* zinc-blende ZnS [F-43m], Br substituting for S, 1 in 16: PBEsol unit-cell parameter a 5.415 Å, average distance from the impurity site to the 4 nearest atoms 2.633 Å, volume change per atom 3.214 %
* tetragonal intermetallic Tc2Al [I4/mmm], neutral missing Al atom, supercell of 27 atoms, under aluminum-rich conditions: PET-OMAD-S (machine-learned potential) ΔE_f 3.30 eV
* trigonal intermetallic Sc3CuRu2 [P-3m1]: PET-MAD-S 1.6 (machine-learned potential) G_H 48.06 GPa, Hill Young's modulus E_H 127.0 GPa, frequency of the highest optical mode at Γ in the computed cell 254.0 1/cm, excess enthalpy over a mechanical mixture of Pm-3m ScRu and Pm-3m ScCu -84.00 meV atom⁻¹, Poisson's ratio (Voigt–Reuss–Hill average) 0.321, longitudinal sound speed in the polycrystalline material 5.187 km s⁻¹
* In2GaAl2P5 [R3m], (11-20) surface, 4.0 Å film: PET-MAD-S 1.6 (machine-learned potential) surface formation energy 0.66 J/m2
* rutile manganous fluoride [P4_2/mnm], Ga at the Mn position, 1 out of 8: HSE06 calculated energy gap between occupied and unoccupied states 0.989 eV, total spin magnetic moment of the cell 4.001 μ_B, highest spin magnetic moment among all atomic sites 4.635 μ_B
* rhombohedral zinc tin trioxide [R32], Al at the Sn position, 1 out of 8: PET-OMat-S (machine-learned potential) energy of substitution -2.06 eV
* Al3P2As [P3m1], (11-20) surface, 5.9 Å film: MACE-MPA-0 (machine-learned potential) surface formation energy 0.76 J/m2
* MoSeTe [R3m], sheet, 2 layers: PBE+D3(BJ) average nearest-neighbour interatomic distance 2.599 Å, thickness between the outermost atoms 10.07 Å, average interlayer spacing 6.576 Å
* monoclinic BiSb3Se2Te4 [Cm]: HSE06@PBE calculated band gap E_g 0.00 eV
* trigonal potassium magnesium cadmium fluoride K3Mg2CdF9 [P-3m1]: PBEsol (remark: doubtful) directionally averaged hole effective mass (harmonic mean) 2.419 m_e
* monoclinic lanthanum scandium indium oxide La2ScInO6 [P2_1/c]: r2SCAN directionally averaged hole effective mass (harmonic mean) 1.176 m_e
* rhombohedral WSSe [R3m], atomically thin sheet, thickness of 4 layers: LDA calculated band gap E_g 0.00 eV [observed: WSSe (R3m): optical gap 1.77 eV (film, 1 layer, 295 K, micro-photoluminescence peak)]